Task: estimate the GGA-PBEsol result for the (11-20) face of Al2PAs (No. 160) (7.9 Å thick film).
Answer: computed bandgap energy 1.16 eV

Task: estimate the optB86b-vdW result for the (100) face of HfPtGe2 (No. 31) (7.6 Å thick film).
Answer: computed bandgap energy 0.00 eV

Q: What does PBE+D3(BJ) give for an ultrathin sheet of o-silicon phosphide (1 ML)?
A: The computed bandgap energy is 1.86 eV.
In experiments on bulk SiP (Cmc21), the band gap is 1.71 eV.

Q: What does HSEsol give for SnGeF4 (P21)?
A: The computed bandgap energy is 4.71 eV.

Task: estimate the GGA-PBEsol result for GaAlIn3Sb5 (No. 8).
Answer: computed bandgap energy 0.00 eV

Task: estimate the PBE+D3(BJ) result for the (001) face of KSbS2 (No. 15) (11.9 Å thick film).
Answer: computed bandgap energy 1.45 eV
As measured, bulk KSbS2 (C2/c) has a band gap of 1.67 eV (polycrystal, 300 K, database entry flagged as not calculated).

Q: What does HSE06@PBE give for Ge2SeTe (No. 11)?
A: The computed bandgap energy is 0.39 eV.

Task: estimate the DFT-LDA result for Cd2SeTe (P3m1) (remark: doubtful: the gap is so narrow that the bands may be crossed or inverted).
Answer: computed bandgap energy 0.10 eV

Task: estimate the GGA-PBEsol result for a (111)-oriented film of MgZr3 (thickness ≈ 10 Å, Ti substituted for the outermost Mg).
Answer: computed bandgap energy 0.00 eV

Task: estimate the GGA-PBE result for a (010) film of BaSrMg2 (about 8 Å thick (on the ordered crystal's own axes), with La for the outermost Ba).
Answer: computed bandgap energy 0.00 eV

Q: What does PBE+D3(BJ) give for an ultrathin sheet of WMo3S8 (No. 6) (1 ML)?
A: The computed bandgap energy is 1.79 eV.

Task: estimate the r2SCAN+rVV10 result for W2Mo (No. 12).
Answer: computed bandgap energy 0.00 eV

Q: What does GGA-PBEsol give for the (010) face of GaAlNP (No. 8) (7.0 Å thick film)?
A: The computed bandgap energy is 0.97 eV.

Task: estimate the WC result for the (11-20) face of CSi7 (No. 156) (9.1 Å thick film).
Answer: computed bandgap energy 0.44 eV

Task: estimate the GGA-PBEsol result for the (111) face of antifluorite rubidium selenide (9.2 Å thick film).
Answer: computed bandgap energy 1.78 eV

Task: estimate the GGA-PBEsol result for the (11-20) face of W2CSi (No. 187) (5.9 Å thick film).
Answer: computed bandgap energy 0.00 eV